Benchmark for C10H8Cl2CoN2 (P-1)

Volume
- calculated, r2SCAN+rVV10: 10.97 Å³/atom
- lab: 11.46 Å³/atom (180 K, diffraction)